{"formula": "Ag2GaBO4", "sg": "I-4", "xc": "HSE06", "calculated energy gap [eV]": 2.07}
{"formula": "Mg7BeGa16Si8As32", "sg": "I-42m", "xc": "r2SCANh", "calculated energy gap [eV]": 1.77}
{"formula": "HfBr2F2", "sg": "P4/mmm", "xc": "HSE06+D3", "calculated energy gap [eV]": 3.83}
{"formula": "In7Te10", "sg": "R32", "xc": "DD-RSH-CAM with spin-orbit coupling", "calculated energy gap [eV]": 1.81}
{"formula": "Ba2Sn3S8", "sg": "C2/m", "xc": "DD-r2SCANH with spin-orbit coupling", "calculated energy gap [eV]": 2.37}
{"formula": "MgScAlO4", "sg": "R3m", "xc": "DD-r2SCANH", "calculated energy gap [eV]": 7.68}
{"formula": "Tb3Zn2", "sg": "I4/mmm", "xc": "r2SCAN+rVV10", "remark": "4f levels left out", "calculated energy gap [eV]": 0.00}
{"formula": "Ti(CO3)2", "sg": "Pa-3", "xc": "HSE06", "calculated energy gap [eV]": 3.88}
{"formula": "tetragonal PbO", "xc": "HSE06", "calculated energy gap [eV]": 1.96, "experimental value": "band gap = 1.8 eV (tetragonal alpha-PbO (litharge), single crystal, reflectivity)"}
{"formula": "ZnBe2S3", "sg": "Cc", "xc": "HSE06", "calculated energy gap [eV]": 4.10}
{"formula": "BaMg8Cd7O16", "sg": "P-1", "xc": "r2SCANh", "calculated energy gap [eV]": 2.90}
{"formula": "La3MnGaS7", "sg": "P63", "xc": "HSE06", "calculated energy gap [eV]": 3.04}
{"formula": "GaNb(PO4)2(SO4)", "sg": "Cc", "xc": "G0W0 with spin-orbit coupling", "calculated energy gap [eV]": 5.58}
{"formula": "Cs3NaTe4", "sg": "Immm", "xc": "HSE06", "calculated energy gap [eV]": 0.93}
{"formula": "MgB2O4", "sg": "C2/c", "xc": "HSE06", "calculated energy gap [eV]": 8.81}
{"formula": "Gd(SH)S", "sg": "R-3m", "xc": "HSE06", "calculated energy gap [eV]": 3.58}
{"formula": "Ba2SnS4", "sg": "P21/c", "xc": "r2SCAN+rVV10", "calculated energy gap [eV]": 2.41}
{"formula": "CsPrCdTe3", "sg": "Cmcm", "xc": "HSE06+D3", "remark": "4f levels left out", "calculated energy gap [eV]": 1.98}
{"formula": "BaAl2Te2Se2", "sg": "Cccm", "xc": "HSE06", "calculated energy gap [eV]": 2.90}
{"formula": "low-temperature monoclinic BaBiO3", "sg": "P21/c", "xc": "HSE06", "calculated energy gap [eV]": 0.70}
{"formula": "Hf2Pd3Cu", "sg": "P4mm", "xc": "r²SCAN", "calculated energy gap [eV]": 0.00}
{"formula": "InCrO3", "sg": "R3c", "xc": "HSE06", "calculated energy gap [eV]": 3.43}
{"formula": "CuHg2AlSe4", "sg": "I-4", "xc": "HSE06", "calculated energy gap [eV]": 0.88}
{"formula": "Cd2ZnTe3", "sg": "Cc", "xc": "HSE06", "calculated energy gap [eV]": 1.69}
{"formula": "Ba2GaSe4", "sg": "P21/c", "xc": "HSE06", "calculated energy gap [eV]": 1.91, "experimental value": "band gap = 1.63 eV (UV/vis/NIR diffuse reflectance)"}
{"formula": "AuTa3O8", "sg": "P21/c", "xc": "HSE06", "calculated energy gap [eV]": 2.75}
{"formula": "MgB2C2", "sg": "Ibam", "xc": "HSE06", "calculated energy gap [eV]": 1.29}
{"formula": "B3 AlAs", "xc": "DD-r2SCANH with spin-orbit coupling", "calculated energy gap [eV]": 2.25, "experimental value": "band gap = 2.16 eV (approximate)"}
{"formula": "1T-TiSe2", "sg": "P-3m1", "xc": "r2SCAN+D4", "calculated energy gap [eV]": 0.00, "experimental value": "band gap = 0.08 eV (1T, normal (undistorted) phase, single crystal, ARPES)"}
{"formula": "Sr3Ga2As4", "sg": "C2/c", "xc": "HSE06", "calculated energy gap [eV]": 1.35}
{"formula": "LaCuOSe", "sg": "P4/nmm", "xc": "HSE06", "calculated energy gap [eV]": 2.69, "experimental value": "band gap = 2.8 eV (ZrCuSiAs type)"}
{"formula": "AgAlSeS", "sg": "Cc", "xc": "HSE06", "calculated energy gap [eV]": 2.70}